LaPtSb (I4_1md)
functional: GGA-PBEsol
remark: without LO-TO splitting
highest optical phonon frequency at Γ: 209 cm^-1

Mg3BN3 (P4/mmm), pressurized to 16 GPa
functional: GGA-PBEsol
remark: without LO-TO splitting
highest optical phonon frequency at Γ: 1823 cm^-1

Zr3Co4Ge4 (Immm), -0.8% biaxial strain parallel to (001)
functional: GGA-PBEsol
remark: without LO-TO splitting
highest optical phonon frequency at Γ: 314 cm^-1

Ga4AlN5 (I-4)
functional: PET-OMAD-S (machine-learned potential)
remark: without LO-TO splitting
highest optical phonon frequency at Γ: 687 cm^-1

WN2 (Fd-3m)
functional: GGA-PBEsol
remark: without LO-TO splitting
highest optical phonon frequency at Γ: 1232 cm^-1

alpha-GeTe (R3m), +0.75% shear strain between [0001] and [1-100]
functional: PET-OMAD-S (machine-learned potential)
remark: without LO-TO splitting
highest optical phonon frequency at Γ: 108 cm^-1
measured: unstrained GeTe (rhombohedral, R3m): highest zone-centre phonon = 122 cm⁻¹ (A1 mode, Raman)

D03 Cu3Al
functional: BLYP
remark: without LO-TO splitting
highest optical phonon frequency at Γ: 260 cm^-1

K2TeO4 (I4/mmm)
functional: r²SCAN+D3(BJ)
remark: without LO-TO splitting
highest optical phonon frequency at Γ: 735 cm^-1

RbSbTe2 (R3m)
functional: PET-OMat-S (machine-learned potential)
remark: without LO-TO splitting
highest optical phonon frequency at Γ: 147 cm^-1

TaMnIrAl (F-43m), uniaxial [111] strain of +0.75%
functional: GGA-PBEsol
remark: without LO-TO splitting
highest optical phonon frequency at Γ: 319 cm^-1

CaIrO3-type MgGeO3, +2.25% axial strain along [010] at fixed cross-section
functional: GGA-PBEsol
remark: without LO-TO splitting
highest optical phonon frequency at Γ: 714 cm^-1
measured: unstrained MgGeO3 (R-3): highest zone-centre phonon = 719 cm⁻¹ (powder, 293 K, Raman spectroscopy)

In4Al2AsSb5 (P3m1), +1% biaxial strain parallel to (0001)
functional: PET-OMat-S (machine-learned potential)
remark: without LO-TO splitting
highest optical phonon frequency at Γ: 301 cm^-1

Na2Au2Se3S (Amm2)
functional: PET-OMat-S (machine-learned potential)
remark: without LO-TO splitting
highest optical phonon frequency at Γ: 300 cm^-1

LiAlCl4 (I-4)
functional: GGA-PBEsol
remark: without LO-TO splitting
highest optical phonon frequency at Γ: 480 cm^-1
measured: LiAlCl4 (orthorhombic oP12, defect wurtz-stannite type, Pmn21): highest zone-centre phonon = 523 cm⁻¹ (powder, FT-Raman)

ordered MoS0.5Se0.5Te (R3m), -1.2% biaxial strain parallel to (0001)
functional: r²SCAN+rVV10
remark: without LO-TO splitting
highest optical phonon frequency at Γ: 418 cm^-1

Ta5Fe (P4/mmm), (100)-plane biaxial strain: +2.4%, cell clamped out of plane
functional: PET-OMat-S (machine-learned potential)
remark: without LO-TO splitting
highest optical phonon frequency at Γ: 196 cm^-1